{"compound": "B20 AlPt", "space_group": "#198", "method": "AM05", "unit-cell edge length a [Å]": 4.862, "expt.": "a = 4.866 Å (FeSi type)"}
{"compound": "rutile-type IrO₂", "method": "PBE+D3", "m_spin(Ir) [μB]": 0.00}
{"compound": "ZnAs2", "space_group": "P21/c", "method": "r2SCAN+D3", "formation energy per atom [eV/atom]": -0.20, "expt.": "formation enthalpy -10 kcal/mol (298 K)"}
{"compound": "AlB2-type CrB2", "space_group": "P6/mmm", "method": "r2SCAN", "shear modulus of a randomly oriented polycrystal [GPa]": 198, "isotropic Young's modulus [GPa]": 461, "isotropic Poisson ratio ν": 0.163, "second-order elastic constant C11 [GPa]": 618, "second-order elastic constant C12 [GPa]": 90.9, "second-order elastic constant C13 [GPa]": 68.6, "expt.": "shear modulus 175 GPa (single crystal, 300 K, rectangular parallelepiped resonance), Young's modulus 540 GPa, Poisson's ratio 0.207 (300 K, Hill average of measured elastic constants), C11 583.7 GPa (single crystal, 300 K, rectangular parallelepiped resonance), C12 117.3 GPa (single crystal, 300 K, rectangular parallelepiped resonance), C13 119.7 GPa (single crystal, 300 K, rectangular parallelepiped resonance)"}
{"compound": "BaFe2Se3", "space_group": "Pnma", "method": "RPBE", "formation energy per atom [eV/atom]": -0.85}
{"compound": "Si", "method": "B3LYP", "ω_TO(Γ) [cm-1]": 518, "LO phonon frequency at Γ [cm-1]": 518, "expt.": "zone-centre TO phonon 15.68 THz, or 523 cm⁻¹ (diamond), zone-centre LO phonon 15.69 THz, or 523.4 cm⁻¹ (diamond)"}
{"compound": "orthorhombic BaBr₂", "method": "AM05", "formation energy per atom [eV/atom]": -2.21, "expt.": "formation enthalpy -180.4 kcal/mol (298 K)"}
{"compound": "CsCl-type BrCs", "method": "revTPSS", "second-order elastic constant C33 [GPa]": 27.9, "second-order elastic constant C44 [GPa]": 7.0, "second-order elastic constant C66 [GPa]": 7.0, "expt.": "C44 7.6 GPa (single crystal, 298 K, adiabatic)"}